Compound & Space group & System & Method & Ionization energy [eV] & expt. \\
\hline
rhombohedral BiI$_{3}$ & No. 148 & sheet, 1-layer-thick film & vdW-DF & 6.53 & BiI3 (R-3): ionisation energy = 6 eV (film, ultraviolet photoelectron spectroscopy) \\